HSE06@PBE gives Sr2HfZrO6 (Fm-3m) a calculated band-gap energy of 5.39 eV. PBE0@PBE gives InAl2BN4 (Cm, No. 8) a calculated band-gap energy of 3.66 eV. HSE06@PBE predicts that a sheet of BiSbTe3 (-1.5% biaxial strain in its plane) has a calculated band-gap energy of 1.23 eV. DFT-PBEsol gives α-gallia (R-3c, No. 167) (+2.4% [11-20] uniaxial strain) a calculated band-gap energy of 2.55 eV. Experiment gives unstrained Ga2O3 (α, corundum, R-3c) a band gap of 5.1 eV. PBE0@PBE predicts that Cd2MgZnSe4 (P222_1, No. 17) has a calculated band-gap energy of 2.86 eV. revTPSS predicts that BiVN2F2 (Cmmm, No. 65) has a calculated band-gap energy of 0.00 eV. DFT-r2SCAN gives epsilon-elemental iron (+3% [11-20] uniaxial strain) (remark: doubtful) a calculated band-gap energy of 0.00 eV. In the lab, unstrained Fe (Im-3m) shows a band gap of 0 eV (a metal, no gap). DFT-PBEsol gives lanthanum orthoniobate (I4_1/a, No. 88) a calculated band-gap energy of 4.04 eV. Experiment gives LaNbO4 (C2/c) an optical gap of 4.35 eV (from a fit that allows for excitons, at an unstated temperature, by diffuse reflectance, on a powder).